First-principles data

formula  space group  system  method  enthalpy of formation [eV/atom]  experiment
Rh2NbAl  No. 123  -  r2SCAN  -0.84  -
Zr3Cu4Si4  No. 71  -  r2SCAN  -0.62  -
La2RhAl4Si2  No. 139  -  r2SCAN  -0.76  -
Ca2MgAg3  P21/m  -  r2SCAN  -0.27  -
CoIn4  No. 123  -  r2SCAN  0.06  -
SrLaPt  Pnma  -  r2SCAN  -0.81  -
Li5Hg6Ga  No. 65  -  r2SCAN  -0.31  -
HfZr3BN3  Pm-3m  -  r²SCAN+rVV10  -1.71  -
Mg3Rh3Sb  No. 166  -  r2SCAN  -0.57  -
SmCuPb  No. 186  -  r2SCAN  -0.53  -
Ba3Sc2O6  I4/mmm  -  r²SCAN+rVV10  -3.40  -
La4WSi5O18  No. 1  spin polarization neglected  r2SCAN  -3.15  -
gamma-In2Se3  P61  -  HSE06  -0.65  In2Se3 (phase not stated): formation enthalpy = -82 kcal/mol (298 K)
InAl2P3  No. 9  -  HSE06+D3  -0.55  -
SnSe3  No. 11  -  r²SCAN+rVV10  -0.17  -
Ho8Pd20Ga42H  No. 1  spin polarization neglected  r2SCAN  -0.65  -
trirutile magnesium bismuthate  -  -  r²SCAN+U+rVV10  -1.49  -
IrCu3  Pm-3m  -  r2SCAN  0.11  -
strontium pyrotantalate  No. 63  -  r²SCAN+rVV10  -3.38  -
barium metasilicate  No. 2  -  r2SCAN  -3.21  BaSiO3 (P212121): formation enthalpy = -1623 kJ/mol (tabulated standard value)
CaLa2GeO6  No. 148  -  HSE06  -2.93  -
Mg2Ir5AlB2  No. 127  -  r2SCAN  -0.67  -
La3Ag4In4  No. 71  -  r2SCAN  -0.43  -
HfSiO4  I41/amd  -  r2SCAN  -3.45  formation enthalpy = -2050 kJ/mol (powder, 298 K, drop solution calorimetry)